First-principles data

At the DD-RSH-CAM level, Bi substituting for Te (next to 1 Ag and 2 In) in tetragonal silver indium aluminum telluride (AgIn₄AlTe₈) [P-42m] (site fraction 1/16) (remark: doubtful) shows a net spin moment of the cell of 1 μB.
At the OFR2 level, the (001) surface of WAg [Cmme] (9.3 Å film) shows a density of states within about 0.2 eV of the Fermi level of 0.595 states/eV per atom.
According to GGA-PBEsol, a neutral Ta-on-Hf antisite defect in tetragonal Hf₂TaAu intermetallic [P4/mmm] (32-atom host supercell) (remark: doubtful: it relaxed to a cell whose proportions differ from the given one's by over 8%) has a density of states within about 0.4 eV of the Fermi level of 0.934 states/eV per atom.
At the r²SCAN level, the (110) surface of FeF2 [C2/m] (9.2 Å film) (remark: not the ground state) shows a largest spin moment on one atom of 3.791 μB.
At the HSE level, the (010) surface of monoclinic manganese iron sulfide (MnFeS₃) [P2₁/m] (6.5 Å thick) (remark: doubtful: it includes the strain energy of another functional's geometry) shows a surface energy of 1.0 J/m2.
At the r2SCAN+SOC level, Ba substituting for La (next to 2 Si and 4 Te) in tetragonal La₅SiTe₄ [I4/m] (site fraction 1/20) shows a density of states within about 0.4 eV of the Fermi level of 0.525 states/eV per atom.
At the GGA-PBEsol level, Pb substituting for Ag (site 1 of 2) in Ag3PSe4 [I-42m] (1 in 12) shows a substitution energy of 0.2 eV.
At the HSE12s level, the (11-20) surface of rhombohedral Co₂NiCu intermetallic [R3m] (7.4 Å thick) shows a calculated band gap of 0.0 eV.
According to EAM (force field), Co3NiCu3 [I4mm] has a shear modulus (Hill average) of 62.76 GPa, a Young's modulus (Hill average) of 164.4 GPa, an elastic constant C11 of 257.8 GPa, an elastic constant C12 of 58.82 GPa, an elastic constant C13 of 119.2 GPa and an elastic constant C33 of 184.1 GPa.
According to r²SCAN, an isolated sheet of tungsten molybdenum sulfide (WMoS₄) has a calculated widest gap near the Fermi level of 1.760 eV and a calculated gap between filled and empty levels of 1.760 eV.
According to PET-OMat-S (machine-learned potential), Sr substituting for Rb (site 2 of 2) in orthorhombic cesium rubidium bromide (CsRb₄Br₅) [Immm] (site fraction 1/12) has a substitution energy of 0.1 eV.
At the r²SCAN level, Ge substituting for W (site 2 of 2) in monoclinic WO3 [P21/c] (1 in 8) (remark: doubtful) shows a substitution energy of 6.9 eV.
According to BEEF-vdW, tetragonal Ag₉Cu intermetallic [P4/m] has a density of states within about 0.2 eV of the Fermi level of 0.270 states/eV per atom.
At the HSE level, Se substituting for Br (next to 1 Ca and 2 Pb) in a sheet of Ca2PbBr6 (1 in 18) shows an electron affinity of 6.3 eV.
According to r²SCAN, tetragonal uranium copper phosphide (UCuP₂) [I4/mmm] has a density of states within about 0.4 eV of the Fermi level of 0.744 states/eV per atom, a spin polarisation near the Fermi level of 64.02 % and a largest spin moment on one atom of 1.950 μB.
At the rev-vdW-DF2 level, Ge substituting for As (site 3 of 5) in Mo4P3As5 [Cm] (1 in 15) shows a density of states within about 0.4 eV of the Fermi level of 0.347 states/eV per atom.
At the HISS level, the (101) surface of tetragonal Hf₅Rh₄Zn intermetallic [P4/mmm] (12.9 Å thick) shows a calculated band gap of 0.0 eV.
At the HSE level, the (110) surface of tetragonal Ru₄Pt₃ intermetallic [I4/mmm] (9.5 Å thick) shows a calculated band gap of 0.0 eV.
According to LAK, tetragonal indium aluminum antimonide (In₄AlSb₅) [I-4m2] has a calculated widest gap near the Fermi level of 0.204 eV and a calculated gap between filled and empty levels of 0.204 eV.
According to SG4, the (11-20) surface of BeZn3S2Se2 [R3m] (7.6 Å film) has an ionization energy of 5.9 eV.
At the HSE level, the (11-20) surface of trigonal Pd₂TeSe₆ [P-31m] (6.7 Å thick) shows an ionization energy of 5.4 eV.
According to r²SCAN, the (100) surface of tetragonal rubidium chloride (RbCl₂) [I4/mmm] (11.2 Å thick) has an ionization energy of 5.6 eV.
According to HSE06+D3(BJ), a neutral missing Sn atom (site 1 of 5) in trigonal Sn₅S₆Se₄ [P3m1] (45-atom host supercell) has a calculated widest gap near the Fermi level of 0.783 eV and a calculated gap between filled and empty levels of 0.783 eV. Measurements on undoped SnS1.2Se0.8 (alloy, P-3m1) find a band gap of 1.71 eV (300 K, piezoreflectance).
According to PET-OMat-S (machine-learned potential), monoclinic TiPtCo₂ intermetallic [P2₁/m] has a bulk modulus of 181 GPa.
At the OFR2 level, a neutral Ga-on-Au antisite defect in tetragonal Y₃Au₂Ga intermetallic [P4/mmm] (24-atom host supercell) shows a density of states within about 0.4 eV of the Fermi level of 0.625 states/eV per atom.
According to DFT-LDA, Mg substituting for Ag in tetragonal Au₅Ag intermetallic [P4/mmm] (site fraction 1/4) has a density of states within about 0.4 eV of the Fermi level of 0.284 states/eV per atom.
According to HSE, a neutral missing Ta atom (11-fold site) in hexagonal Ta₆Ga₅ intermetallic [P6₃/mmc] (Ta-rich environment, 44 atoms per supercell) (remark: doubtful: it includes the strain energy of another functional's geometry) has a formation energy of 2.7 eV.
According to OFR2, HfTi7Zn4N4 [P-3m1] (middle pair) (remark: doubtful: it includes the strain energy of another functional's geometry) has an interaction energy of the pair (negative for attraction) of -0.022 eV.
At the DFT-LDA level, rhombohedral YZr₂Ni₉ intermetallic [R-3m] shows a density of states within about 0.4 eV of the Fermi level of 1.023 states/eV per atom.
According to GGA-PBEsol, the (010) surface of orthorhombic zinc metastannate (ZnSnO₃) [Pnc2] (11.7 Å thick) has a surface energy of 1.2 J/m2.
According to r²SCAN, a neutral missing Ga atom (site 1 of 4) in orthorhombic Ti₃Ga₅ intermetallic [Pmmm] (Ga-rich environment, 32 atoms per supercell) has a formation energy of 1.0 eV.
At the MACE-MPA-0 (machine-learned potential) level, a neutral missing Ti atom (next to 8 Ir, 2 Nb and 2 Ti) in orthorhombic Ti₅NbIr₆ intermetallic [Immm] (24-atom simulation cell, with respect to the elemental phases) shows a formation energy of 2.7 eV.